Q: What does r2SCAN give for Fe3Pt3Sb2As (P-6)?
A: The volume per atom is 17.6 A^3/atom.

Task: estimate the r2SCAN-L result for Ta2NbIr (P4/mmm).
Answer: volume per atom 17.0 A^3/atom

Q: What does HSE06 give for Hf2V2W3 (R-3m)?
A: The volume per atom is 16.5 A^3/atom.

In the lab, unstrained Ga2O3 (C2/m) shows a volume of 10.44 Å³/atom (273 K, diffraction).
Q: What does optB88-vdW give for Ga2O3 (R3m) (-1.5% equibiaxial strain in (0001))?
A: The volume per atom is 10.5 A^3/atom.

Task: estimate the r2SCAN result for Cd4S2SeTe (P-4m2).
Answer: volume per atom 28.5 A^3/atom

Task: estimate the optB86b-vdW result for SrLa2AlC (P4/mmm).
Answer: volume per atom 28.2 A^3/atom

Task: estimate the PBEsol result for La3BiS3 (C2/m).
Answer: volume per atom 32.9 A^3/atom

Q: What does HISS give for Cd5STe2Se2 (P1)?
A: The volume per atom is 30.1 A^3/atom.

Q: What does PBEsol give for ordered Ba0.5Sr0.5F (C2/m)?
A: The volume per atom is 27.5 A^3/atom.

Q: What does r2SCAN+D3(BJ) give for WZrS2Se2 (P3m1)?
A: The volume per atom is 21.4 A^3/atom.

Q: What does r2SCAN+D3(BJ)-ATM give for Sn2Cd2ZnTe5 (R3m)?
A: The volume per atom is 37.0 A^3/atom.

Q: What does HSE06 give for CsTlY2Se4 (P-6m2)?
A: The volume per atom is 30.8 A^3/atom.